Computed values

With PET-MAD-S 1.6 (machine-learned potential), we obtain for MgCdZnSe3 (Imm2, #44) (remark: without LO-TO splitting) a highest zone-center phonon frequency of 314 cm-1.

Calculations on Cd2HgZnTe4 (P3m1, #156) (+2.25% shear strain between [0001] and [11-20]) with GGA-PBEsol (remark: without LO-TO splitting) yield a highest zone-center phonon frequency of 178 cm-1.

With PET-OMat-S (machine-learned potential), we obtain for ZnCrF6 (R-3, #148) (remark: without LO-TO splitting) a highest zone-center phonon frequency of 612 cm-1.

Calculations on Au2Ni3AgIn2 (C222, #21) with SevenNet-l3i5 (machine-learned potential) (remark: without LO-TO splitting) yield a highest zone-center phonon frequency of 194 cm-1.

Calculations on Ta2PtPd (Cmmm, #65) (+0.5% biaxial strain in the (001) plane) with GGA-PBEsol (remark: without LO-TO splitting) yield a highest zone-center phonon frequency of 200 cm-1.

Calculations on MnFe7N2 (I4/mmm, #139) with r²SCAN (remark: not the ground state; without LO-TO splitting) yield a highest zone-center phonon frequency of 729 cm-1.

Calculations on Hf2TiN2 (R-3m) with HSE (remark: without LO-TO splitting) yield a highest zone-center phonon frequency of 529 cm-1.

With vdW-DF-cx, we obtain for CaAlF6 (Fm-3m, #225) (+1.5% uniaxial strain along [111], other dimensions held) (remark: without LO-TO splitting) a highest zone-center phonon frequency of 571 cm-1.

With PET-OMAD-S (machine-learned potential), we obtain for SrMgPt2Si2 (P-3m1, #164) (remark: without LO-TO splitting) a highest zone-center phonon frequency of 333 cm-1.

Calculations on Ga2Al5P7 (R3m, #160) with r²SCAN (remark: without LO-TO splitting) yield a highest zone-center phonon frequency of 487 cm-1.

Calculations on Ba2HfS2Se2 (I4/mmm, #139) (+1.2% biaxial strain in the (001) plane) with GGA-PBEsol (remark: without LO-TO splitting) yield a highest zone-center phonon frequency of 333 cm-1.

With rVV10, we obtain for WV3S6Te2 (P3m1, #156) (remark: without LO-TO splitting) a highest zone-center phonon frequency of 385 cm-1.

Calculations on TiGaAl (P4/nmm, #129) with MACE-MPA-0 (machine-learned potential) (remark: without LO-TO splitting) yield a highest zone-center phonon frequency of 311 cm-1.

With SevenNet-0 (machine-learned potential), we obtain for La3SnO (Pm-3m, #221) (+1.6% biaxial strain in the (001) plane) (remark: without LO-TO splitting) a highest zone-center phonon frequency of 181 cm-1.

With GGA-PBEsol, we obtain for Pd2CuSn4 (R-3m, #166) (+1.6% biaxial strain in the (10-10) plane, other dimensions held) (remark: without LO-TO splitting) a highest zone-center phonon frequency of 201 cm-1.

Calculations on IrNiCu (I4mm, #107) (at 7.5 GPa) with HSE (remark: without LO-TO splitting) yield a highest zone-center phonon frequency of 280 cm-1.

With r²SCAN, we obtain for Rb2SrSnS4 (I-42m) (remark: without LO-TO splitting) a highest zone-center phonon frequency of 329 cm-1.

Calculations on LaNi2SbC (Cmcm, #63) with MACE-MPA-0 (machine-learned potential) (remark: without LO-TO splitting) yield a highest zone-center phonon frequency of 745 cm-1.

Calculations on TiCoGe2Si2 (R3m, #160) with SevenNet-l3i5 (machine-learned potential) (remark: without LO-TO splitting) yield a highest zone-center phonon frequency of 365 cm-1.

Calculations on ZnMoO4 (I41/a, #88) (at 8 GPa) with HSE (remark: without LO-TO splitting) yield a highest zone-center phonon frequency of 917 cm-1. When ZnMoO4 (P2/c) at ambient pressure is measured, the highest zone-centre phonon is 878 cm⁻¹ (powder, FT-Raman).

With r2SCAN+D3(BJ), we obtain for CsRbK2Se2 (P4mm, #99) (remark: without LO-TO splitting) a highest zone-center phonon frequency of 156 cm-1.

With PET-MAD-S 1.6 (machine-learned potential), we obtain for KCdF2Br (P4/mmm) (remark: without LO-TO splitting) a highest zone-center phonon frequency of 381 cm-1.

With r²SCAN, we obtain for MnSn2 (P4/mmm, #123) (remark: not the ground state; without LO-TO splitting) a highest zone-center phonon frequency of 194 cm-1.

Calculations on La3YBi4 (Cmmm, #65) (+4.5% shear strain between [100] and [001]) with HSE (remark: without LO-TO splitting) yield a highest zone-center phonon frequency of 155 cm-1.